Simulation summary

CaIrAu [Imma, orthorhombic]
functional: HISS
volume: 19.3 Å³ per atom

Nb3Mo2Ru [Cmmm]
functional: MACE-MPA-0 (machine-learned potential)
volume: 16.6 Å³ per atom

Sr2PbH8 [C2/m, monoclinic]
functional: MACE-MPA-0 (machine-learned potential)
volume: 15.6 Å³ per atom

Zr2TiMo9 [Immm, orthorhombic]
functional: HSEsol
volume: 16.0 Å³ per atom

ZrTiGe2O8 [I-4, tetragonal]
functional: r2SCAN meta-GGA
volume: 10.0 Å³ per atom

B2 UBi
functional: rVV10
volume: 29.1 Å³ per atom
measured: UBi (Fm-3m): volume = 32.22 Å³/atom (diffraction)

MgNi2Ga [Fm-3m, cubic]
functional: WC
volume: 12.6 Å³ per atom

Ti2NbVO8 [P2/m, monoclinic]
functional: MACE-MPA-0 (machine-learned potential)
volume: 11.3 Å³ per atom

Pb2ZnTe3 [Immm, orthorhombic]
functional: r2SCAN meta-GGA
volume: 31.1 Å³ per atom

Ca2PdGa3Al4 [P-4m2]
functional: r2SCAN meta-GGA
volume: 19.4 Å³ per atom

Cs2NaTiCl6 [Fm-3m, cubic]
functional: DFT (PBEsol)
volume: 27.3 Å³ per atom

PbHg3S3Te [R3m]
functional: DFT (PBEsol)
volume: 29.2 Å³ per atom

HgV2O6 [Amm2, orthorhombic]
functional: MACE-MPA-0+D3(BJ) (machine-learned potential)
volume: 18.6 Å³ per atom
measured: HgV2O6 (Pbca): volume = 11.81 Å³/atom (diffraction)

PNO2F6 [C2/m], -1% biaxial strain in the (001) plane
functional: MACE-MPA-0+D3(BJ) (machine-learned potential)
volume: 12.8 Å³ per atom

Hf4Zn2Cd5 [P2/m, monoclinic]
functional: HSE06 hybrid DFT
volume: 20.3 Å³ per atom

Fe3Co3Ni [Fmm2, orthorhombic]
functional: DFT (PBEsol)
volume: 10.8 Å³ per atom